Computed values

Calculations on the (111) surface of PbSn3O5 (space group P21) with DFT (r2SCAN) yield a surface energy γ of 0.07 J m⁻².
With r²SCAN+U, we obtain for BaSr7Mn2Ti6O24 (space group Amm2, no. 38) a net magnetic moment μ of 0.00 Bohr magnetons per atom.
With G0W0@r²SCAN, we obtain for ordered Hg0.5Cd0.5O (space group C2/m, no. 12) a one-shot GW band gap of 2.00 eV.
With r²SCAN+rVV10, we obtain for a (10-14)-oriented surface of RbSbTe2 (space group R-3m, no. 166) an E_vac − E_VBM of 4.35 eV.
With rev-vdW-DF2, we obtain for Sr2ZnAl (space group R3m, no. 160) a calculated energy gap of 0.00 eV.
Calculations on Li2CdSnSe4 (space group I-42m) with r²SCAN+rVV10 (remark: with most of the surface rearranged) yield a contribution of {001} to the surface area of the equilibrium crystal shape (ECS) of 21 %.
In the lab, CaMgSi2O6 (C2/c) shows a volume of 10.97 Å³/atom (diffraction). Calculations on diopside (CaMgSi2O6) (space group C2/c, no. 15) with DFT (r2SCAN) yield a volume of 11.0 Å³ per atom.
With hybrid DFT (HSE06), we obtain for CaO (space group F-43m, no. 216) a net magnetic moment μ of 0.00 Bohr magnetons per atom.
Calculations on AgCdGaTe3 (space group C2221, no. 20) with hybrid DFT (HSE06) yield a calculated energy gap of 1.29 eV.
Calculations on Ge7PF32 (space group I-43m, no. 217) with optB86b-vdW yield a ρ of 3.01 g/cm^3, an E_hull (compound itself excluded from the hull) of 70 meV per atom and a DOS(EF) of 0.08 per eV per atom.
With r²SCAN+rVV10, we obtain for a (110)-oriented surface of Cs2PbBi2 (space group Ibam, no. 72) a surface energy γ of 0.20 J m⁻².
Calculations on a (11-26)-oriented surface of Y2Rh3Ge (space group R-3m, no. 166) with DFT (r2SCAN) yield a surface energy γ of 1.62 J m⁻².
With hybrid DFT (HSE06), we obtain for Sr11PbV24O72 (space group Pm, no. 6) a calculated energy gap of 3.80 eV.
With DFT (r2SCAN), we obtain for a (100)-oriented surface of tetragonal LaVO4 (space group I41/amd, no. 141) an E_vac − E_VBM of 7.24 eV.
In the lab, La2O3 (Ia-3) shows a volume of 18.62 Å³/atom (diffraction). With hybrid DFT (HSE06), we obtain for A-type La2O3 a volume of 16.3 Å³ per atom.
With DFT (r2SCAN), we obtain for a (010)-oriented surface of Na3Mg2SbS6 (space group C2/m, no. 12) a surface energy γ of 0.51 J m⁻².
Calculations on A15 Nb3Ge (space group Pm-3n, no. 223) with DFT (r2SCAN) yield an energy cost of the most favourable interchange of two atoms of different species of 0.58 eV.
With r²SCAN+rVV10, we obtain for chalcopyrite ZnSnAs2 (space group I-42d, no. 122) an area-weighted mean surface energy from the Wulff construction of 0.834 J m⁻², a Wulff area ratio A_{hkl}/A_total for the dominant form of 42 %, a degree of flatness of the equilibrium particle shape of 1, a degree of elongation of the equilibrium particle shape of 1.06, a Wulff shape sphericity Ψ of 0.96 and a formation energy E_f of 5 nm NPs of -0.086 eV/atom.
Calculations on Ni2GaO4 (space group Fd-3m, no. 227) with DFT (PBEsol) yield a calculated energy gap of 0.00 eV.
With DFT (r2SCAN), we obtain for a (0001)-oriented surface of Y2AgZn16 (space group R3m, no. 160) (remark: on the YZn3 side of (0001), next to Y and Zn) a r2SCAN energy of CH4 fragments coadsorbed on neighboring sites of 0.00 eV.
With DFT (r2SCAN), we obtain for ordered Cd0.75Zn0.25Te (space group I-42m, no. 121) a calculated energy gap of 1.27 eV.
With DFT (PBEsol), we obtain for Pt2Si (space group I4/mmm) an elastic shear modulus of 76 GPa and a Young's modulus of 205 GPa.
Experimentally, Cu2ZnSiSe4 (Pmn21) has a density of 5.25 g/cm³. With r²SCAN+rVV10, we obtain for Cu2ZnSiSe4 (space group I-42m) a ρ of 5.34 g/cm^3, an E_hull (compound itself excluded from the hull) of 6 meV per atom and a cohesive energy per atom of 3.67 eV/atom.
With r²SCAN+rVV10, we obtain for a (301)-oriented surface of BaCaBi3 (space group Pnna, no. 52) an E_vac − EF of 3.45 eV.
With MS2, we obtain for ordered Ta0.4Nb0.6 (space group Fmmm, no. 69) a volume of 17.7 Å³ per atom.
With DFT (r2SCAN), we obtain for Sc2Ti3Si4 (space group P21/c) an elastic shear modulus of 91 GPa and a Young's modulus of 220 GPa.
Calculations on the (221) surface of V20GaSi4C7 (space group Cmm2) with DFT (r2SCAN) yield a surface energy γ of 2.75 J m⁻².
With HSEsol, we obtain for CdIn2SnAs4 (space group I-42m, no. 121) a formation energy from the elements of -0.26 eV/atom.
Calculations on a neutral vacancy on the copper sublattice (V_Cu) in CsLu3Cu2Te6 (space group P-3m1, no. 164) with r²SCAN+rVV10 yield a vacancy-induced change in total magnetic moment of 0.00 μ_B.
With r²SCANh, we obtain for LuIn23Al8P32 (space group P-42m) a formation energy from the elements of -0.51 eV/atom.
In the lab, TaSi2 (P6222) shows a density of 9.08 g/cm³. Calculations on hexagonal TaSi2 (non-spin-polarized) with DFT (r2SCAN) yield a ρ of 9.12 g/cm^3, a cohesive energy per atom of 6.20 eV/atom and a DOS(EF) of 0.313 per eV per atom.
With DFT (r2SCAN), we obtain for SrZr3N4 (space group I4/mmm) an elastic shear modulus of 145 GPa and a Young's modulus of 354 GPa.